DFT results

Ba4Sb2O (I4mm) by HSE -> calculated minimum direct band gap 1.20 eV
SnI2Cl4 (Pca21) by HSE -> calculated minimum direct band gap 2.14 eV
CsTlI2F4 (R-3m) by HSE -> calculated minimum direct band gap 3.74 eV
Sc3AsSe2Br2 (Immm) by HSE06+D3 -> calculated minimum direct band gap 1.13 eV, volumetric mass density 4.59 g/cc, ΔE vs. competing phases 28 meV/atom
Pb3MgNb2O9 (Cmmm) by HSE -> calculated minimum direct band gap 3.15 eV; vs observed: Pb3MgNb2O9 (alloy, Pm-3m): band gap 3.41 eV (spectroscopic ellipsometry)
In5P3S2Br2 (Imm2) by HSE -> calculated minimum direct band gap 1.85 eV
KBi2O2Cl3 (Cmcm) by HSE -> calculated minimum direct band gap 3.68 eV
InGa2Se3 (C2/m) by HSE -> calculated minimum direct band gap 1.91 eV